At the PBE level, a (010) slab of silicon(IV) oxide (SiO2) (Pna2_1) (14.1 Å film) (remark: doubtful: it includes the strain energy of another functional's geometry) shows a surface energy γ of 1.92 J/m^2. Experiment gives SiO2 (amorphous) a mean surface energy of 0.27 J/m² (surface enthalpy).

At the PBEsol level, I substituting for Br in a sheet of Ge2PBr (1 in 8) (remark: doubtful) shows an ionization potential (IP) of 5.29 eV.

At the LDA level, O replacing N (next to 6 Ti) in InTi3N4 (Pm-3m) (1 in 16) shows a DOS near E_F (about ±0.4 eV) of 0.392 states/eV per atom.

At the PBEsol level, the (11-20) surface of NbSiC2 (R3m) (4.8 Å film) shows a mean NN distance of 1.885 angstrom, a slab thickness d between the centres of the outermost atoms of 3.328 angstrom and a shortest nearest-neighbor distance of 1.816 angstrom.

According to r²SCAN+rVV10, Cu5Ni (C2/m) has a DOS near E_F (about ±0.2 eV) of 0.398 states/eV per atom.

At the optB88-vdW level, Hg replacing In in GaInSe2 (P-6m2) (1 in 8) (remark: doubtful: the moment doesn't fit the electron count, so bands are partly filled on this k-mesh) shows a total magnetic moment per cell of 0.556 Bohr magnetons and a highest spin magnetic moment among all atomic sites of 0.026 Bohr magnetons.

At the optB88-vdW level, a neutral S vacancy (next to 1 Cd and 3 Hg) in Cd5HgS2Se4 (P3m1) (36-atom cell, from the pure elements) (remark: doubtful: it includes the strain energy of another functional's geometry) shows a defect formation energy of 1.41 eV.

At the PBE level, HfTaC2 (P-6m2) shows an a of 3.776 angstrom and a lattice parameter c of 4.510 angstrom.

According to revPBE+D3(BJ), CdAg2Li (Fm-3m) has a DOS near E_F (about ±0.2 eV) of 0.311 states/eV per atom and a mean magnitude of the group velocity on the Fermi surface of 11.53 10⁵ m/s.

At the PBE level, CaMnSi (P4/nmm) shows a DOS near E_F (about ±0.4 eV) of 0.717 states/eV per atom, a spin polarisation of the electronic states near the Fermi level of -18.02 % and a highest spin magnetic moment among all atomic sites of 2.071 Bohr magnetons. Experiment gives CaMnSi (P4/nmm) an ordered moment of 3.27 μB (powder, for Mn, neutron diffraction).

According to WC, a neutral Hf vacancy (site 2 of 2) in GeHf3O8 (P-4m2) (24-atom cell, from the pure elements) (remark: doubtful: it includes the strain energy of another functional's geometry) has a defect formation energy of 16.08 eV.

According to PBE+D3(BJ), Se replacing I in VInP2I2 (P-6m2) (1 in 8) has an a of 3.748 angstrom, a lattice parameter c of 12.28 angstrom, an average distance from the dopant site to its 3 nearest neighbors of 2.701 angstrom and a relative change in volume per atom of -1.055 %.

At the revPBE level, Al replacing Cd (12-fold site) in Cd13K (Fm-3c) (1 in 26) (remark: doubtful: the k-mesh, or the interpolation on it, may be too coarse) shows a DOS near E_F (about ±0.4 eV) of 0.211 states/eV per atom.

At the WC level, Na8Se3S (Pm-3m) shows an electron effective mass of 0.24 m₀.

According to r2SCAN, a (11-20) slab of Sn2SiGe3 (P3m1) (8.4 Å film, hydrogen-capped) has an ionization potential (IP) of 4.65 eV.

According to PET-OMat-S (machine-learned potential), Pt8GeSi3 (Pm) has a bulk modulus B_0 of 172 GPa.